Simulation summary

[G0W0 with spin-orbit coupling] P2TeO7 [P1]: calculated Eg = 6.2 eV
[r²SCAN] Cr1 Cu1 F6 [#148]: calculated Eg = 0.4 eV
[HSE] Ca1 F6 Hf1 [#225]: calculated Eg = 9.5 eV
[r²SCAN] Mo3 S4 [#55]: calculated Eg = 0.0 eV; vs experimental value: Mo3 S4 (Mo6PbS8 type, R-3): band gap 0 eV (a metal, no gap)
[HSE] vacancy-ordered double perovskite rubidium hexachloroplumbate [#225]: calculated Eg = 2.7 eV
[HSE] Au3 K1 Se2 [#164]: calculated Eg = 2.3 eV
[HSE] lithium tetrahydroborate [#186]: calculated Eg = 7.7 eV
[r²SCAN] Sc4MgAl8 [I4/m]: calculated Eg = 0.0 eV
[DD-r²SCANH with spin-orbit coupling] chalcopyrite AgAlS2 [I-42d]: calculated Eg = 3.8 eV; vs experimental value: band gap 3.13 eV (single crystal, room-temperature gap)
[r²SCAN] Ba1 Be2 O5 Ti1 [#160]: calculated Eg = 3.6 eV
[HSE] Mn2TiRuO6 [R3]: calculated Eg = 1.4 eV
[HSE06+D3] alpha-bismuth triselenide: calculated Eg = 1.0 eV; vs experimental value: band gap 0.27 eV (tetradymite, 298 K)